DFT results

r²SCAN+D3(BJ) gives a neutral missing hafnium atom in HfSiO4 (hafnium orthosilicate) (space group F-43m) (24-site supercell) a cell spin magnetic moment of 4 μ_B and a largest single-site spin moment (m_max) of 0.655 μ_B.
PET-MAD-S 1.6 (machine-learned potential) predicts that a (010) slab of Mo2WNb (space group Cmm2) (thickness t = 9.1 Å) has an E_surf of 2.89 J m-2.
DFT (PBE) gives a (100) slab of Al2GaAs3 (space group I-4m2) (thickness t = 4.0 Å) a calculated min. direct gap of 1.810 eV.
PW91 gives a (010) slab of Ta2O5 (tantalum(V) oxide) (space group Cmmm) (thickness t = 6.6 Å) a conduction band minimum below the vacuum level of 3.78 eV. Experiment gives Ta2O5 (phase not stated) an electron affinity of 3.3 eV.
SCAN gives a 2D slab of AlN (aluminium nitride) a conduction band minimum below the vacuum level of 2.14 eV.
SCAN gives C15 Zn2Hf (space group Fd-3m) a N(E) within ~0.4 eV of EF of 0.878 states/eV per atom.
DFT (r2SCAN) gives a (010) slab of Nb2Se3 (space group P21/m) (thickness t = 6.9 Å) a N(E) within ~0.2 eV of EF of 0.390 states/eV per atom.
DFT (r2SCAN) gives a (110) slab of zinc-blende tin monocarbide (8.9 Å thick hydrogen-passivated film) a calculated band gap of 2.05 eV.
RPBE gives Si substituting for N (site 1 of 3) in Al4N3P (space group Pm) (under +1.5% of biaxial strain in the (001) plane (on the ordered crystal's own axes), 1 in 12) (remark: doubtful: the moment doesn't fit the electron count, so bands are partly filled on this k-mesh) a calculated width of the largest electronic gap close to EF of 0.794 eV and a calculated highest occupied to lowest unoccupied eigenvalue gap of 0.000 eV.
PET-OMat-S (machine-learned potential) predicts that a (100) slab of AgInTe2 (space group P-421m) (thickness t = 11.0 Å) has an E_surf of 0.11 J m-2.
HSE06@PBE predicts that zinc-blende GaAs (space group F-43m) has a calculated band gap of 0.77 eV. Measurements on it find a band gap of 1.43 eV (bulk).
DFT (r2SCAN) gives a (100) slab of Al2GaInN4 (space group I-4) (thickness t = 9.0 Å) an ionization potential of 5.04 eV.
DFT-LDA predicts that a neutral aluminum antisite on the scandium site in AlZnScO4 (space group Imma) (28-site supercell) has a calculated width of the largest electronic gap close to EF of 3.485 eV and a calculated highest occupied to lowest unoccupied eigenvalue gap of 3.485 eV.
DFT (PBEsol) gives carbon-site boron (site 2 of 3) in SnGe2C3 (space group Cc) (substitution level 1/18) a substitution energy E_sub of 0.68 eV.
DFT (PBE) gives AlGa3N4 (space group Pm) a calculated width of the largest electronic gap close to EF of 2.463 eV and a calculated highest occupied to lowest unoccupied eigenvalue gap of 2.463 eV. In experiments on Al0.25Ga0.75N (alloy, amorphous), the optical gap is 4.1 eV (film, from transmission cutoff near 300 nm, UV-visible transmission).
GLLB-SC gives CdZn2SSe2 (space group Cm) a CBM effective mass of 0.13 m₀.
DFT (PBEsol) gives a neutral Te vacancy in Ge4TeSe3 (space group R3m) (32-atom cell, from the pure elements) a defect formation enthalpy ΔHf of 1.61 eV.
PBE+D3(BJ) predicts that a (001) film of BaAgO2 (about 9 Å thick (on the ordered crystal's own axes)) has an ionization potential of 4.21 eV.
DFT (PBE) gives a (100) slab of NbTiO4 (space group P-421m) (thickness t = 9.4 Å) a conduction band minimum below the vacuum level of 4.41 eV.
DFT (r2SCAN) gives a (100) slab of tetragonal yttrium oxide fluoride (thickness t = 7.6 Å) a calculated min. direct gap of 4.992 eV. As measured, bulk YOF (R-3m) has a band gap of 7.2 eV (powder).
DFT (r2SCAN) gives a neutral C-on-B antisite (next to 5 B and 1 C) in B13C2 (space group R-3m) (30-atom cell) a mean outward displacement of first-shell atoms from the defect site of -0.014 Å and a largest atomic shift in the host crystal of 0.116 Å.
vdW-DF2 gives a 2D slab of Cu2SO4 (cuprous sulfate) (space group Fddd) (3 monolayers) a calculated band gap of 1.38 eV.
DFT (r2SCAN) predicts that Te substituting for Cl in rock-salt CsCl (space group Fm-3m) (1 in 16) has a cell spin magnetic moment of 0.999 μ_B and a largest single-site spin moment (m_max) of 0.454 μ_B.
DFT-LDA predicts that a sheet of SnO (space group Pmn21) (2 layers) has an energy of cleavage of 0.39 J m-2.